Computed values

crystal & space group & case & method & remark & result & measured \\
\hline
monoclinic Ge5Si4C & Cm & - & HISS & - & DOS within ~0.4 eV of E_F 0.028 states/eV per atom & - \\
KCuC2 & P42/mmc & Na substituting for K, 1 in 8 & RS-DDH & - & computed largest E_g near the Fermi energy 3.824 eV; computed energy separation between the highest filled and lowest empty states 3.824 eV & - \\
monoclinic PtSnO4 & C2/m & nanosheet, 3-layer & DFT (LDA) & - & ionisation energy 7.70 eV & - \\
cubic InAuZr & F-43m & (110) surface plane, film 20.4 angstroms in thickness & DFT-r2SCAN & - & surface energy σ 1.79 J m-2 & - \\
trigonal PtHfGe & P31m & neutral interstitial H atom (H_{i}), relative to the pure elements, supercell of 27 atoms & revTPSS & doubtful: it includes the strain energy of another functional's geometry & formation enthalpy 0.46 eV & - \\
hexagonal Al3CuMg3Ge2 & P-62m & (10-10) surface plane, film 17.4 angstroms in thickness & DFT-PBEsol & - & WF 3.94 eV & - \\
In2GaSe2S & P3m1 & neutral In-on-Ga antisite (site 1 of 2), 36-atom cell & MS-B86bl & - & computed largest E_g near the Fermi energy 0.900 eV; computed energy separation between the highest filled and lowest empty states 0.900 eV & - \\
LaCuGa3 & I4mm & (100) surface, 6.4 Å film & DFT (LDA) & - & computed band gap 0.00 eV & bulk LaCuGa3 (I4mm): band gap 0 eV (a metal, no gap) \\
BaCd & Pm-3m & (110) surface, 14.7 Å film & DFT-r2SCAN & - & WF 2.52 eV & - \\
rhombohedral SnTi2N & R3m & (11-20) surface plane, film 6.1 angstroms in thickness & DFT (LDA) & - & computed band gap 0.00 eV & - \\
tetragonal CuTiHf & I4mm & - & HISS & - & computed band gap 0.00 eV & - \\
monoclinic Ti3Co2Ge4 & C2/m & - & DFT-PBEsol & - & DOS within ~0.4 eV of E_F 0.711 states/eV per atom & - \\
orthorhombic CoHf3Ge2 & Pnma & (100) surface plane, film 15.8 angstroms in thickness & DFT-HSE06 & - & computed band gap 0.00 eV & - \\
Mg3RhPt2 & P-3m1 & - & DFT-PBEsol & - & V/N 15.0 Å³ per atom & - \\
TiAg2Al & - & (110) film, about 8 Å thick & rMS-RPBEl & doubtful & DOS within ~0.2 eV of E_F 0.637 states/eV per atom; spin polarisation near the Fermi level 26.62 % & - \\
monoclinic CrZr2LaN4 & P2_1/m & neutral La-on-Zr antisite defect (La_{Zr}), 32-atom supercell & DFT-r2SCAN & - & average outward relaxation of the first-neighbor shell around the defect 0.166 Å; largest displacement magnitude among host-lattice atoms 0.224 Å & - \\
rhombohedral TiBaH4 & R-3m & (11-20) surface plane, film 6.9 angstroms in thickness & HSE12s & - & WF 1.48 eV & - \\
cubic HgYb & Pm-3m & - & DFT-PBEsol & - & computed band gap 0.00 eV & - \\
tetragonal Au3Y2Ca & P4/mmm & (110) surface plane, film 10.1 angstroms in thickness & r2SCAN+SOC & - & WF 3.17 eV & - \\
Cd8S3O2SeTe2 & Pmm2 & - & DFT-r2SCAN & - & theoretical density 5.572 g/cc; average nearest-neighbor distance 2.427 Å; unit cell dimension a 4.181 Å; b-axis lattice constant 8.463 Å; c lattice constant 11.47 Å; mean nearest-neighbour (NN) distance of sulfur for a coordination number of 4 2.549 Å & - \\
tetragonal Ga4N3P & I-42m & neutral N vacancy (V_{N}) (site 2 of 2), 32-atom supercell & DFT-r2SCAN & - & average outward relaxation of the first-neighbor shell around the defect -0.009 Å; largest displacement magnitude among host-lattice atoms 0.168 Å & - \\
WMo7N4 & Pmm2 & neutral Mo vacancy (site 4 of 7), 24-atom cell, from the pure elements & DFT-PBEsol & - & formation enthalpy 1.51 eV & - \\
monoclinic InCu3Ag2 & Cm & (010) surface plane, film 6.1 angstroms in thickness & DFT (LDA) & doubtful: it includes the strain energy of another functional's geometry & surface energy σ 1.25 J m-2 & - \\
trigonal Sn2In6Mg & P-3m1 & (11-20) surface plane, film 5.2 angstroms in thickness & DFT-PBEsol & - & surface energy σ 0.45 J m-2 & - \\